First-principles data

1. reidite (ZrSiO4) (No. 88), -2% (100) biaxial strain: PBEsol volume 9.6 Å³/atom [expt.: unstrained ZrSiO4 (I41/a): volume 9.81 Å³/atom (diffraction)]
2. ordered NiGe0.25Si0.75 (No. 146): revPBE volume 12.2 Å³/atom
3. monoclinic ZrO2 (P21/c), at 7.5 GPa: PBEsol volume 11.1 Å³/atom [expt.: ZrO2 (P21/c) at ambient pressure: volume 11.70 Å³/atom (diffraction)]
4. cubic YH3, +2.4% (001) biaxial strain: PBEsol volume 8.4 Å³/atom [expt.: unstrained YH3 (P-3c1): volume 9.57 Å³/atom (diffraction)]
5. D023 TiAl3: EAM (force field) volume 17.0 Å³/atom
6. ordered K0.5Na0.5TaS3 (No. 123): RPBE volume 23.2 Å³/atom
7. Sc3C2F (No. 164), P-3m1 chemical order, 17% hetero-pairs: PBEsol volume 13.0 Å³/atom
8. Au5Ag6In3 (No. 156), -2.25% (0001) biaxial strain: PBEsol volume 17.6 Å³/atom
9. ScGa3O6 (No. 146), +0.75% [11-20] uniaxial strain: MACE-MPA-0 (machine-learned potential) volume 10.5 Å³/atom
10. ZrS (No. 194): SevenNet-l3i5 (machine-learned potential) volume 17.9 Å³/atom [expt.: ZrS (P4/nmm): volume 19.88 Å³/atom (diffraction)]
11. TiSi (No. 65): PET-MAD-S 1.6 (machine-learned potential) volume 14.5 Å³/atom
12. Hf2Ti3B2C3 (Cm), +1% biaxial strain in the (010) plane: PET-OMat-S (machine-learned potential) volume 11.9 Å³/atom
13. ReMoO6 (No. 128): PBE (remark: doubtful: the cells may differ in a second way, such as a distortion that only some of them made, so their differences needn't come from the stated change) volume 13.7 Å³/atom
14. ordered Mg0.75Zn0.25Te0.875Se0.125 (No. 44), -2.25% (001) biaxial strain: SevenNet-0 (machine-learned potential) volume 27.3 Å³/atom
15. Mn2TlP3 (No. 187), at 9 GPa: PBEsol volume 14.3 Å³/atom
16. RuCu3Al8 (No. 5): PBE volume 15.2 Å³/atom